* ZrV2Te6 in C2/m: r2SCAN+D3(BJ) volume 27.3 A^3/atom
* Cu3Au-type Pt3Sn: PET-MAD-S 1.6 (machine-learned potential) volume 16.2 A^3/atom; vs lab value: volume = 16.00 Å³/atom (diffraction)
* La3Ag2NiGa2Sn in Amm2: r2SCAN volume 23.2 A^3/atom
* Gd2ZrO5 in Cmcm: SevenNet-l3i5 (machine-learned potential) volume 16.5 A^3/atom
* Sr3Ir2Ga4 in C2/m: r2SCAN volume 23.7 A^3/atom
* Au2Ag in I4/mmm: SevenNet-0 (machine-learned potential) volume 18.1 A^3/atom
* HgSnBi2 in Fm-3m: PBEsol volume 27.6 A^3/atom
* ZrW4Mo5 in P4/mmm: EAM (force field) volume 16.5 A^3/atom